According to r²SCAN, orthorhombic NiCaO3 in Pnma has a volume of 10 A^3/atom.

At the r²SCAN level, monoclinic FeLi3F6 in C2/m shows a volume of 10 A^3/atom.

According to r²SCAN, BiU2N2 in I4/mmm has a volume of 20 A^3/atom. As measured, BiU2N2 (I4/mmm) has a volume of 19.37 Å³/atom (diffraction).

According to r²SCAN, YFeCo2Ni2 in Cmmm has a volume of 14 A^3/atom.

According to GGA-PBE, orthorhombic MnK2O2 in Ibam has a volume of 18 A^3/atom.

At the GGA-PBE level, orthorhombic HfK2S3 in Cmc21 shows a volume of 30 A^3/atom.

According to r²SCAN, tetragonal ZnCu in I41/amd has a volume of 12 A^3/atom. When ZnCu (Pm-3m) is measured, the volume is 12.77 Å³/atom (diffraction).

According to r²SCAN, YPtAs in P63/mmc has a volume of 20 A^3/atom.

At the r²SCAN level, monoclinic Hg2Cu2S3 in C2 shows a volume of 22 A^3/atom.

At the r²SCAN level, trigonal Zn2BeLi3As3 in P3m1 shows a volume of 16 A^3/atom.

At the HSE level, NaTlO in P4/nmm shows a volume of 20 A^3/atom.

At the r²SCAN level, monoclinic BaSiB2O6 in P21/c shows a volume of 12 A^3/atom.

At the r²SCAN level, Sr2YTaO6 in I4/m shows a volume of 14 A^3/atom. Experiment gives Sr2YTaO6 (P21/c) a volume of 14.04 Å³/atom (293 K, diffraction).

At the GGA-PBE level, orthorhombic CrHfSi in Pnma shows a volume of 15 A^3/atom.

At the r²SCAN level, tetragonal AlGa2Ru2Co in P4/mmm shows a volume of 13 A^3/atom.

At the r2SCAN+U+rVV10 level, rhombohedral RuCoCl6 in R3 shows a volume of 23 A^3/atom.

At the optB86b-vdW level, Ca3InTeI5 in R3m shows a volume of 39 A^3/atom.

At the GGA-PBEsol level, BaCoSiO4 in Cc shows a volume of 15 A^3/atom.

According to r²SCAN, monoclinic CrNaF3 in Cc has a volume of 13 A^3/atom.

At the r2SCAN+rVV10 level, orthorhombic Ag2TlAsS4 in I222 shows a volume of 23 A^3/atom.

At the r2SCAN+rVV10 level, triclinic LiOH·H2O in P1 shows a volume of 7 A^3/atom. When LiH3O2 (C2/m) is measured, the volume is 7.59 Å³/atom (diffraction).

According to r²SCAN, 1T-ZrSe2 has a volume of 27 A^3/atom.

According to r2SCAN+U, orthorhombic Fe2BaO3 in Immm has a volume of 14 A^3/atom.

At the HSEsol level, monoclinic Cu2SiH2S4 in C2 shows a volume of 15 A^3/atom.

At the r2SCAN+U level, Cs2CoAlO4 in C2 shows a volume of 17 A^3/atom.

According to r2SCAN+U+rVV10, orthorhombic CoNa2O3 in Cmc21 has a volume of 14 A^3/atom.

According to r²SCAN, orthorhombic UO3 in Cmcm has a volume of 20 A^3/atom. As measured, UO3 (Pm-3m) has a volume of 17.82 Å³/atom (diffraction).

At the r²SCAN level, La2GdN3 in P-3m1 shows a volume of 18 A^3/atom.

According to r2SCAN+rVV10, rhombohedral AlCd3Ba2 in R-3m has a volume of 29 A^3/atom.

According to r²SCAN, cubic Ir4EuLa in F-43m has a volume of 19 A^3/atom.

At the GGA-PBE level, tetragonal PdCo6Fe4Zr in P4/mmm shows a volume of 12 A^3/atom.

According to r²SCAN, SrGe2 in Cmmm has a volume of 26 A^3/atom. When SrGe2 (P-3m1) is measured, the volume is 25.11 Å³/atom (diffraction).